With DFT (PBEsol), we obtain for h-scandium(III) nitride (space group P6_3/mmc, No. 194) a volume per atom of 13.2 Å3/atom. Measurements on ScN (Fm-3m) find a volume of 11.46 Å³/atom (diffraction). Calculations on ordered ScAl0.5Ga0.5O3 (space group R3, No. 146) with GW (G₀W₀@PBE) yield a theoretical energy gap of 6.73 eV. Calculations on a neutral N vacancy (site 3 of 3) in Ga5AlN5P (space group R3) (24-atom cell, from the pure elements) with DFT (LDA) (remark: doubtful: it includes the strain energy of another functional's geometry) yield a formation energy E_f of 4.12 eV. With PET-OMat-S (machine-learned potential), we obtain for the dinickel boride(100) surface (space group I4/mcm, No. 140) (9.8 Å film) a specific surface energy of 2.69 J/m². Calculations on face-centered cubic elemental lithium with MEAM (force field) yield a volume per atom of 21.3 Å3/atom. When it is measured, the volume is 21.35 Å³/atom (diffraction). Calculations on Cl substituting for Br in a sheet of Y2C2IBr (1 in 4) with DFT (LDA) (remark: doubtful) yield a WF of 4.58 eV. With DFT (PBE), we obtain for ordered Cd0.25Zn0.75S0.5Se0.5 (space group P3m1, No. 156) a conduction-band effective mass of 0.11 m₀. Calculations on Mg3FeSi2O8 (space group Pmc2_1, No. 26) with WC yield a largest atomic spin magnetic moment of 3.465 Bohr magnetons. With PBE+D3(BJ), we obtain for a sheet of AuI (space group P42/ncm) (1 layer) an ionization energy of 4.87 eV. With DFT (PBE), we obtain for P substituting for O (site 1 of 2) in In3GaO6 (space group R3) (8.33% P) a lattice parameter a of 5.532 Å, a c lattice constant of 15.39 Å, an avg. dopant–NN distance (4 neighbors) of 2.645 Å and a per-atom volume change ΔV/V0 of 9.643 %. Calculations on ordered PbSe0.2Te0.8 (space group C2/m, No. 12) with DFT (PBE) (remark: without LO-TO splitting) yield a top zone-centre optical mode of 109 cm-1. With DFT (r2SCAN), we obtain for the HfGeTe4(110) surface (space group Cmc2_1, No. 36) (7.7 Å film) an ionization energy of 4.94 eV. Calculations on the cubic palladium diselenide(111) surface (7.3 Å film) with DFT (PBE) yield a density of states within about 0.2 eV of the Fermi energy of 0.676 states/eV per atom. Calculations on the indium monochloride(001) surface (space group Cmcm, No. 63) (6.8 Å film) with DFT (r2SCAN) yield an electron affinity of 3.08 eV. Calculations on a two-dimensional structure of ordered Hf0.5Zr0.5SeTe with DFT (PBEsol) yield a lattice parameter a of 3.801 Å, a b-axis lattice constant of 6.570 Å, a mean nearest-neighbour (NN) spacing of 2.726 Å, a vertical height h between the lowest and highest atoms of 3.700 Å and an average nearest-neighbor distance around Se (CN = 3) of 2.669 Å. Calculations on the chalcopyrite zinc tin diphosphide(110) surface (7.9 Å film) with HSE06@PBE yield an ionization energy of 5.59 eV. Experiment gives ZnSnP2 (I-42d) an ionisation energy of 5.2 eV. With DFT (PBE), we obtain for the α-zirconium(11-20) surface (space group P6_3/mmc, No. 194) (6.5 Å film) a specific surface energy of 1.66 J/m². Measurements on Zr (α (hcp), P63/mmc) find a mean surface energy of 1.9 J/m². With DFT (PBEsol), we obtain for Cd_Ag in rock salt silver monochloride (space group Fm-3m, No. 225) (1 in 16) (remark: doubtful) a substitution energy of -0.09 eV. Calculations on the (010) surface of Ta2AsP (space group Imm2) (3.4 Å film) with DFT (PBEsol) (remark: doubtful: the gap is so narrow that the bands may be crossed or inverted) yield a theoretical energy gap of 0.05 eV. With DFT (PBE), we obtain for neutral v_B in BaZnBO3F (space group P-6, No. 174) (28-atom cell, from the pure elements) a formation energy E_f of 9.22 eV. Calculations on Sc4COCl4 (space group P2/m, No. 10) with PBE+D3(BJ) yield a density of states within about 0.2 eV of the Fermi energy of 0.307 states/eV per atom. Calculations on ordered InP0.5As0.5 (space group Cm, No. 8) with DFT (PBEsol) (remark: doubtful: it includes the strain energy of another functional's geometry) yield a ΔHf of -0.20 eV/atom. Calculations on In_Ge in TiGeO4 (space group Cmmm, No. 65) (1 in 4) with DFT (PBEsol) yield a theoretical largest gap near EF of 1.538 eV and a theoretical HOMO-LUMO gap of 0.000 eV. With PBEsol+D3, we obtain for Ga3SeS2 (space group C2/m, No. 12) a hole effective mass (harmonic mean over directions) of 0.307 m₀.